NaC2O3N2H3 (P21/m): theory against experiment

Volume: calculated: r²SCAN 9.97 Å³/atom | expt.: 10.03 Å³/atom (150 K, diffraction)